Task: estimate the r²SCAN+U result for BaMo2O4 in P21/m.
Answer: net magnetic moment 0.00 μB/atom

Task: estimate the r2SCAN result for ZnMnS2 in P3m1.
Answer: largest atomic moment 4.11 μB, magnetisation 0.00 T and lead of parallel spins over the best other order -130 meV per magnetic atom

Task: estimate the PBE result for Si3B7C3P7 in R3m.
Answer: bulk modulus 175 GPa

Q: What does r2SCAN give for A15 V3As?
A: The formation energy is -0.53 eV/atom.

Task: estimate the PBE result for NaZn4Sb3 in R-3m.
Answer: density 5.30 g/cm³, energy above competing phases 24 meV/atom, cohesive energy 1.81 eV/atom and states at Fermi level 0.16 per eV per atom

Task: estimate the r2SCAN result for LiCuBe4 in P63mc.
Answer: volume 9.2 Å³/atom

Task: estimate the HSE06 result for Pb2YSbO6 in C2/c.
Answer: volume 14.4 Å³/atom
In experiments on Pb2YSbO6 (C2/c), the volume is 14.33 Å³/atom (300 K, diffraction).

Task: estimate the PBE result for Zr2Ir6B in Fm-3m.
Answer: net magnetic moment 0.00 μB/atom